DFT (PBE) gives Ba2BiSbO6 (space group #225) ([111] axis strained uniaxially by +1%) a calculated lowest direct bandgap of 2.644 eV. DFT (PBE) predicts that Cd4Al6O12S (space group I-43m) (-3% uniaxial strain along [111]) has a strain energy of 4.528 meV per atom and a uniaxial tensile stress (negative in compression) of -2.920 GPa. DFT (PBEsol) gives ordered Sn0.25Ge0.75 (space group #164) (biaxial ε_∥ = +4.5%, (0001) plane) a cell volume per atom of 27.6 Å³/atom. MACE-MPA-0 (machine-learned potential) gives defect chalcopyrite CdIn2Te4 (space group I-4) a G_VRH of 12.70 GPa, a Young's modulus (Voigt–Reuss–Hill average) of 32.56 GPa, an elastic modulus C11 of 33.80 GPa, an elastic modulus C12 of 18.57 GPa, an elastic modulus C13 of 20.89 GPa and an elastic modulus C33 of 36.88 GPa. DFT-LDA gives GeSiN2O (space group #4) (biaxial ε_∥ = -1.2%, (001) plane) a m_e* of 0.44 m₀. SevenNet-0 (machine-learned potential) predicts that SrZnSn2O6 (space group P4/mmm) has a lowest zone-center optical phonon frequency (negative if imaginary) of -237.5 cm-1. SevenNet-l3i5 (machine-learned potential) predicts that ordered W1.5Mo0.5IrCu (space group #6) (biaxial ε_∥ = -3%, (010) plane) has a cell volume per atom of 14.2 Å³/atom. vdW-DF-cx gives ordered Mg0.5Hg0.5S (space group #160) a harmonic mean of the directional hole effective masses of 0.275 m₀, a G_VRH of 13.20 GPa, a Young's modulus (Voigt–Reuss–Hill average) of 36.76 GPa, an elastic modulus C11 of 82.36 GPa and an elastic modulus C12 of 50.98 GPa. DFT-LDA gives Cd3In2O6 (space group #160) a formation enthalpy of -1.60 eV atom⁻¹. PBE+D3(BJ) gives Mo4S3Se5 (space group P3m1) (P3m1 order with 30% unlike pairs) a cell volume per atom of 18.7 Å³/atom. DFT (PBEsol) gives Cu10Hg2Sb4S13 (space group #121) (biaxial ε_∥ = +2%, (001) plane) a cell volume per atom of 19.7 Å³/atom. PBE0 gives 3C-silicon carbide (space group #216) (biaxial ε_∥ = +0.5%, (001) plane) a calculated lowest direct bandgap of 6.426 eV. In the lab, unstrained SiC (cubic, F-43m) shows a smallest direct gap of 6.0 eV (300 K). DFT (PBE) predicts that Sn3Ge2C (space group #156) has a cell volume per atom of 23.9 Å³/atom. DFT (PBE) gives FeCl2 (space group P42/mnm) (remark: not the ground state) a net spin moment of 1.33 μB per atom. As measured, FeCl2 (R-3m) has a saturation moment per atom of 1.467 μB (single crystal, in a saturating field, 4.2 K, saturation magnetisation above the metamagnetic transition). DFT (PBE) predicts that TiFeO3 (space group R3c) (+1.6% uniaxial strain along [0001]) has a net spin moment of 0.00 μB per atom. rev-vdW-DF2 predicts that WMo3S4Te4 (space group Pm) (+3% biaxial strain in the (001) plane) has a cell volume per atom of 22.8 Å³/atom. rigid-ion Morse (force field) gives argutite (germania) (biaxial ε_∥ = +0.5%, (001) plane) a cell volume per atom of 9.5 Å³/atom. In the lab, unstrained GeO2 (P42/mnm) shows a volume of 9.20 Å³/atom (diffraction). DFT (PBEsol) gives Cd3InAlO6 (space group R3m) a ρ of 6.159 g/cm3, a mean nearest-neighbour distance of 2.126 Å, a lattice parameter a of 3.434 Å, a unit-cell parameter c of 45.54 Å and an average distance from the Cd site to its 4 nearest neighbors of 2.172 Å. DFT (PBE) gives copper chromium disulfide (space group #160) a maximum spin magnetic moment on a single atom of 2.661 μB. As measured, it has an ordered moment of 2.37 μB (for Cr, by neutron diffraction). DFT (PBEsol) predicts that chromium (space group #229) has an elastic modulus C44 of 103.9 GPa, a Poisson's ratio ν_H in the Hill approximation of 0.298, a polycrystalline P-wave velocity of 7.718 km/s, a transverse acoustic velocity v_T in polycrystalline form of 4.142 km/s and a Debye temperature derived from elastic moduli of 616.9 K. Experiment gives it a C44 of 100.8 GPa (single crystal, 300 K), a Poisson's ratio of 0.213 (bcc, polycrystal), a longitudinal speed of sound of 6.608 km/s (polycrystal, 293 K), a transverse speed of sound of 4.03 km/s (isotropic) and a Debye temperature of 630 K (bcc). DFT-LDA gives a 2D sheet of ordered SnS1.5Se0.5 (uniaxial strain of +6% parallel to the shortest primitive vector) a VBM depth below vacuum of 6.74 eV. WC gives a 2D sheet of chromium sulfide bromide (uniaxially strained in-plane by -1.2%, normal to a shortest lattice vector) a net spin moment of 1.00 μB per atom. DFT (PBEsol) predicts that GaSc2BN4 (space group Pm) has a harmonic mean of the directional hole effective masses of 1.151 m₀. PBE+D3(BJ) gives TaWS4 (space group #187) (ε_biax = +3% in the (0001) plane, all other strains zero) an electronic DOS in a window of about ±0.2 eV centered on the Fermi energy of 0.406 states/eV per atom, a strain energy of 26.92 meV per atom and an avg. in-plane stress (+ = tension) of 7.649 GPa. DFT (PBEsol) predicts that Ag3Cu3Sn2 (space group #6) (biaxial ε_∥ = -1%, (100) plane) has a cell volume per atom of 16.1 Å³/atom. PET-OMAD-S (machine-learned potential) gives ordered ZnS0.5Se0.5 (space group #216) a configurational energy (R3m ordering taken as zero) of -0.013 meV per atom. DFT-LDA gives Cu3Ni3In2Sb2 (space group Pmm2) (on the lattice of Pd3Ni3In2Sb2) an electronic DOS in a window of about ±0.2 eV centered on the Fermi energy of 0.394 states/eV per atom. DFT (PBE) predicts that AgCuIn2Se2S2 (space group P-4) (+1.6% biaxial strain in the (100) plane) has a strain energy of 1.797 meV per atom and an avg. in-plane stress (+ = tension) of 0.765 GPa. optB88-vdW gives MoReS2Se2 (space group #187) (remark: without LO-TO splitting) a maximum zone-center phonon frequency (no LO-TO splitting) of 438 cm-1. rev-vdW-DF2 predicts that HfPtS4 (space group #10) has a m_e* of 0.43 m₀. DFT (PBEsol) gives Cs2LiBiBr6 (space group #225) ([111] axis strained uniaxially by +0.5%) an ε_s of 16.6. MACE-MPA-0 (machine-learned potential) gives Pb2HgSe3 (space group #164) (under 3 GPa) a cell volume per atom of 26.5 Å³/atom.